[MACE-MPA-0 (machine-learned potential)] Li4PbP2 [R-3m]: formation energy = -0.4 eV/atom
[r2SCAN] Mo5Ge3 [I4/mcm], -1.5% uniaxial strain along [001]: density of states within about 0.4 eV of the Fermi level = 0.616 states/eV per atom, energy relative to the unstrained cell = 3.307 meV/atom, uniaxial stress, positive in tension = -4.768 GPa
[MACE-MPA-0 (machine-learned potential)] CoFeInTi [F-43m]: longitudinal speed of sound in a polycrystal = 5.221 km/s, transverse speed of sound in a polycrystal = 2.807 km/s, elastic Debye temperature = 385.0 K
[N12] AgNaSe [Cmme]: bulk modulus = 24 GPa
[HSE06] LaO4Rb2Y [P2/m]: mean distance from the Rb site to its 6 nearest neighbours = 2.961 Å
[LDA] C10F8 [P21/c]: volume = 11 Å³/atom; vs expt.: volume 11.76 Å³/atom (100 K, diffraction)
[PBEsol] Ga2S3 [R-3c]: volume = 18 Å³/atom; vs expt.: Ga2S3 (Cc): volume 21.34 Å³/atom (294 K, diffraction)
[PBEsol] Ba2FO3Tl [P4/nmm], at the lattice parameters of Ba2InO3F: mean electron effective mass = 0.31 m_e